SrCuSF (P4/nmm), (100) surface, 9.7 Å film / PET-MAD-S 1.6 (machine-learned potential) / surface energy per unit area: 0.72 J m-2
Hg2Zn4S3Se3 (P1), Cl replacing S (site 2 of 3), 1 in 6 / DFT-HSE06 / theoretical largest gap near EF: 1.010 eV / theoretical energy of the lowest unoccupied state relative to the highest occupied state: 0.000 eV
Ba3Pd2Zn4 (C2/m), Li replacing Zn (next to 1 Pd and 2 Zn), 1 in 12 / BLYP (remark: doubtful: it includes the strain energy of another functional's geometry) / substitutional energy: 0.30 eV
zirconium monosulfide (P4/nmm), Au replacing Zr, 1 in 16 / DFT-r2SCAN / N(E) within ~0.4 eV of EF: 0.519 states/eV per atom
ScS (P63/mmc), (11-20) surface, 3.6 Å film / DFT-HSE06 / theoretical energy gap: 0.00 eV; vs expt.: bulk ScS (Fm-3m): band gap 0 eV (a metal, no gap)
Ga3Al5P4As4 (P1), Si substituting for Ga (site 3 of 3), 1 in 6 / DFT-PBEsol (remark: doubtful) / substitutional energy: 1.23 eV
NaInSe2 (R-3m), Pb replacing In, 1 in 7 / LDA (VWN) (remark: doubtful) / net μ_spin per cell: 0.003 Bohr magnetons / largest on-site spin moment: 0.000 Bohr magnetons
Ca4Te3Se (Pm-3m), neutral Te vacancy, 32-atom cell, from the pure elements / DFT-PBEsol / defect formation energy: 3.91 eV
Mg2Hg3Zn2Te7 (Cm) / DFT-PBEsol / B0: 42 GPa
AuCu3-type UPb3 / HISS (remark: not the ground state) / N(E) within ~0.2 eV of EF: 0.463 states/eV per atom / electron spin polarization in an energy window around EF: 0.42 % / largest on-site spin moment: 2.787 Bohr magnetons; vs expt.: ordered moment 1.7 μB (AuCu3 type, for U, neutron diffraction or Mössbauer)
Hf2Zr2MoC5 (R3m), neutral Hf vacancy (site 1 of 2), 30-atom cell, from the pure elements / DFT-r2SCAN (remark: doubtful: the cells may differ in a second way, such as a distortion that only some of them made, so their differences needn't come from the stated change) / defect formation energy: 9.54 eV
IrNi3B2, slab cut parallel to the (100) plane, about 11 Å thick ({111} on the underlying cubic axes), with Rh for the outermost Ir / EV93 / N(E) within ~0.2 eV of EF: 0.523 states/eV per atom